Calculated properties

| Formula | Space group | System | Functional | Remark | Result | measured |
|---|---|---|---|---|---|---|
| chalcopyrite AlCuSe2 | - | - | r2SCAN | - | average volume per atom 21.6 Å³/atom | volume 21.54 Å³/atom (diffraction) |
| Mg2S4SeTeZn4 | No. 8 | - | MACE-MPA-0 (machine-learned potential) | - | bulk elastic modulus 53 GPa | - |
| CoFeSc4 | No. 97 | - | r2SCAN | - | average volume per atom 18.4 Å³/atom | - |
| NaSe2Tb | No. 166 | - | PET-OMat-S (machine-learned potential) | - | average volume per atom 26.3 Å³/atom | - |
| AuCuF2S2 | No. 13 | 2 + 2 superlattice | LDA | - | formation energy per atom -0.72 eV atom⁻¹ | - |
| GeS2Sc3 | No. 71 | - | HSE06 | - | average volume per atom 18.7 Å³/atom | - |
| LaCmBr6 | No. 174 | - | PBEsol | - | formation energy per atom -2.08 eV atom⁻¹ | - |
| MnNiS2 | No. 115 | - | PBEsol+DMFT | - | highest long-lived on-site d-electron moment in the paramagnetic (PM) phase 1.111 μ_B; largest instantaneous d-electron local moment 2.344 μ_B; quasiparticle mass renormalisation 1.863 | - |
| ordered Al0.5Ga0.5Te | No. 129 | 2 + 2 superlattice | PBEsol | - | average volume per atom 24.4 Å³/atom | - |
| LuKF4 | P4/mmm | - | r2SCAN | - | strong-absorption onset (α = 10 μm⁻¹) 8.370 eV; R(589 nm) 4.138 %; real part of the complex refractive index at 589 nm 1.511; extinction coefficient k at 589 nm 0.000; real part of the complex refractive index at 193 nm 1.641; extinction coefficient k at 193 nm 0.000 | - |
| Se4SnZr | No. 82 | - | PBEsol | doubtful | hole conductivity effective mass (directional harmonic mean) 0.649 m0 | - |
| B2MoO8W | No. 81 | 1 + 1 superlattice | OFR2 | doubtful: the cell isn't fully relaxed | formation energy per atom -1.93 eV atom⁻¹ | - |
| AuLa2Ni2 | No. 65 | - | r2SCAN | - | formation energy per atom -0.54 eV atom⁻¹ | - |
| SSeTa | No. 156 | 3 + 3 superlattice | LDA | - | DOS within ~0.4 eV of EF 0.497 states/eV per atom | - |
| GeMoSiTaTi2 | No. 99 | 1 + 1 superlattice | HSE06 | - | DOS within ~0.4 eV of EF 0.446 states/eV per atom | - |
| Mg2CrMoN4 | P-6m2 | 1 + 1 superlattice | r2SCAN | - | average volume per atom 9.1 Å³/atom | - |
| Ag2Sb2SeTe | No. 26 | 1 + 1 superlattice | LAK | doubtful: the gap is so narrow that the bands may be crossed or inverted | computed energy gap 0.12 eV | - |
| ReAuGa2 | Pmma | - | HSE06 | - | DOS within ~0.4 eV of EF 0.296 states/eV per atom | - |
| BiBr2SbSr4 | No. 11 | 2 + 2 superlattice | mBEEF | - | CBM effective mass 0.29 m0 | - |
| TaNbCo8Cu2 | P-4m2 | 1 + 1 superlattice | WC | - | formation energy per atom -0.09 eV atom⁻¹ | - |
| beta-HgS | F-43m | - | r2SCAN | - | bulk elastic modulus 58 GPa | HgS (cinnabar, P3121): bulk modulus 19.4 GPa (powder, compressibility data) |
| TiNbCo4 | F-43m | 1 + 1 superlattice | PBEsol+SOC | - | DOS within ~0.4 eV of EF 1.568 states/eV per atom; maximum atom-resolved spin moment 0.401 μ_B; maximum on-site orbital magnetic moment (absolute value) 0.025 μ_B | - |
| FeMnV4W2 | No. 25 | - | PBEsol | - | net magnetic moment μ 0.02 μB per atom | - |
| Rh5Sn | No. 65 | - | r2SCAN | - | formation energy per atom -0.15 eV atom⁻¹ | - |